Calculated properties

[DFT (PBEsol)] Pb3ZrSn2O9 [Amm2]: ΔEf = -1.9 eV per atom
[MACE-MPA-0 (machine-learned potential)] ZnSnO3 [Pnma]: total energy with respect to the P2/c structure = -103.4 meV per atom
[vdW-DF2] ordered Hf0.5Zr0.5O2 [P-4m2], uniaxial strain ∥ [110]: +3%, transverse dimensions constant: CBM effective mass = 0.92 m_e
[DFT (PBE)] Rb2BaZnF6 [P4/mmm] (remark: doubtful): orientationally averaged effective hole mass (harmonic average) = 1.005 m_e
[HSE06 hybrid DFT] Hg2Mg3S4Se [R3m], +2% equibiaxial strain in (0001): computed bandgap = 1.1 eV
[DFT-LDA] 1T-TaSe2, +1% equibiaxial strain in (0001): DOS within ~0.2 eV of EF = 0.496 states/eV per atom, average band velocity magnitude at EF = 5.570 10⁵ m/s, strain energy per atom = 2.084 meV per atom, average in-plane stress (tensile positive) = 1.703 GPa
[DFT (PBEsol)] GaAlB2N4 [P3m1], +0.75% equibiaxial strain in (0001): orientationally averaged effective hole mass (harmonic average) = 1.109 m_e, strain energy per atom = 1.546 meV per atom, average in-plane stress (tensile positive) = 4.165 GPa
[DFT (PBE)] SiGeS4 [P21]: orientationally averaged effective hole mass (harmonic average) = 1.606 m_e
[r2SCAN meta-GGA] ordered Sc0.5In0.5N [C2/m], +4.5% equibiaxial strain in (001) (remark: doubtful): strain energy per atom = 43.49 meV per atom
[DFT (PBE)] LaCuOSe [P4/nmm]: lowest optical-branch frequency at the BZ center (negative for an imaginary mode) = 49.73 cm-1, mean electronic dielectric constant ε∞ = 8.125, zero-frequency electronic refractive index (directional average) = 2.850
[revPBE] KCO2 [Pbam], +3% shear strain between [010] and [001]: strain energy per atom = 0.082 meV per atom, shear component of the stress tensor = 0.059 GPa
[optB88-vdW] Li2WO4 [Fd-3m], -2.4% equibiaxial strain in (001): strain energy per atom = 4.835 meV per atom, average in-plane stress (tensile positive) = -3.080 GPa
[DFT (PBE)] W2MoO9 [Cmmm], +0.5% equibiaxial strain in (001): a-axis lattice constant = 7.497 angstrom, lattice constant b = 12.96 angstrom, unit cell dimension c = 3.827 angstrom, mass per unit volume = 5.429 g/cm^3, average nearest-neighbor distance = 1.918 angstrom, shortest center-to-vertex distance in the Mo coordination polyhedron = 1.914 angstrom
[DFT (PBE)] Sc3In2N5 [I4/mmm], +1.5% uniaxial strain along [001]: a-axis lattice constant = 3.231 angstrom, unit cell dimension c = 23.50 angstrom, mass per unit volume = 5.883 g/cm^3, average nearest-neighbor distance = 2.263 angstrom, shortest center-to-vertex distance in the Sc coordination polyhedron = 2.230 angstrom, distance from Sc to its farthest first-shell neighbor = 2.369 angstrom
[DFT (PBEsol)] Cs4RhCuC4 [P-3m1] (remark: doubtful): CBM effective mass = 0.52 m_e
[DFT (PBE)] Li2BiNbO6 [R3]: computed bandgap = 1.5 eV
[optB88-vdW] TaWAs2Cl2 [P-6m2], P = 6 GPa: DOS within ~0.2 eV of EF = 0.488 states/eV per atom
[PET-OMat-S (machine-learned potential)] Cr3MoO12 [P4mm] (remark: without LO-TO splitting): ω_max(Γ) = 1034 cm-1
[CHGNet 0.3.0 (machine-learned potential)] ordered Sc0.8Al0.2N [I4/mmm] (remark: without LO-TO splitting): ω_max(Γ) = 656 cm-1
[PBE0] zinc-blende BP [F-43m]: computed smallest direct gap = 5.029 eV [experiment: BP (F-43m): smallest direct gap 4.25 eV (film, photo- and electroreflectance)]
[PET-OMAD-S (machine-learned potential)] Ta4WC5 [C2/m]: K0 = 313 GPa
[MACE-MPA-0 (machine-learned potential)] MnFe2Ni9 [P4/mmm]: volume = 11 Å³ per atom
[RPBE] Sn2ZrTiO6 [Amm2] (remark: doubtful): orientationally averaged effective hole mass (harmonic average) = 0.637 m_e
[DFT (PBEsol)] LaLuTa2O8 [C2], -2.4% equibiaxial strain in (100) (remark: doubtful): orientationally averaged effective hole mass (harmonic average) = 2.184 m_e
[MACE-MPA-0 (machine-learned potential)] Co3Pd [C2/m]: volume = 12 Å³ per atom
[rev-vdW-DF2] Cd2Bi2Te5 [P-3m1]: ΔEf = -0.2 eV per atom
[DFT-LDA] 3C-SiC [F-43m]: computed bandgap = 1.3 eV [experiment: band gap 2.39 eV (3C)]
[DFT-LDA] beta-Ti, P = 3 GPa: DOS within ~0.2 eV of EF = 2.192 states/eV per atom, average band velocity magnitude at EF = 3.093 10⁵ m/s
[GW (G₀W₀@PBE)] wurtzite AlN [P63mc], +1% uniaxial strain along [11-20]: computed bandgap = 5.4 eV [experiment: unstrained AlN (P63mc): band gap 6.3 eV (direct)]
[DFT (PBE)] spinel ZnIn2O4 [Fd-3m]: CBM effective mass = 0.17 m_e
[DFT (PBE)] Nb3Co2Si [Fd-3m]: ΔEf = -0.4 eV per atom
[DFT (PBE)] ordered Ni3Ge0.5Si0.5 [P4/mmm], uniaxial strain ∥ [001]: +2%, transverse dimensions constant: average nearest-neighbor distance = 2.496 angstrom, shortest center-to-vertex distance in the Si coordination polyhedron = 2.492 angstrom, distance from Si to its farthest first-shell neighbor = 2.505 angstrom